DFT results

formula, space group, method, mean atomic volume [Å³ per atom], measured
tetragonal Fe₂CsF₅, "I4/mmm, tetragonal", r²SCAN+U, 19.4, -
monoclinic ordered W₀.₆Mo₀.₄Cl₃, "C2/m, monoclinic", r²SCAN+U+rVV10, 24.2, -
hexagonal AlZnGd, "P6₃/mmc, hexagonal", DFT-r2SCAN, 21.0, -
monoclinic HfMnRbF₇, "Cm, monoclinic", r²SCAN+U, 14.9, -
hexagonal Bi₃MgK₆, "P6₃/mmc, hexagonal", DFT-PBEsol, 40.0, -
orthorhombic Hf₂PbSrO₆, "Imm2, orthorhombic", r²SCAN+rVV10, 13.7, -
tetragonal nickel tungstate (NiWO₄), "I4₁md, tetragonal", r²SCAN+U, 10.8, NiWO4 (P2/c): volume = 10.65 Å³/atom (diffraction)
tetragonal GaFeMn₂Lu₂Si₄, "P4/mnc, tetragonal", DFT-r2SCAN, 15.0, -
triclinic Co₄O₅, "P1̄, triclinic", r²SCAN+U+rVV10, 10.8, -
hexagonal Al₂Ti₄Zr₃, "P6₃/mmc, hexagonal", DFT-r2SCAN, 19.0, -
rhombohedral Ba₅Sb₂O₉Cl₂, "R3̄m, rhombohedral", DFT-r2SCAN, 20.8, -
monoclinic lead lutetium tantalate (Pb₂LuTaO₆), "C2/c, monoclinic", DFT-r2SCAN, 14.2, -